Simulation summary

crystal, symmetry, functional, result, experiment
delafossite CuFeO2, R-3m, DFT-r2SCAN, spin moment of Fe 3.86 μB, "ordered moment = 4.4 μB (for Fe, by neutron diffraction)"
ilmenite NaBiO3, R-3, BEEF-vdW, computed band gap 1.1 eV, band gap = 2.53 eV
CuAl2-type Fe2B, -, rVV10, volume 9 Å³ per atom, volume = 9.24 Å³/atom (diffraction)
Na2Ti2As2O, I4/mmm, LAK, energy of formation -1.4 eV per atom, -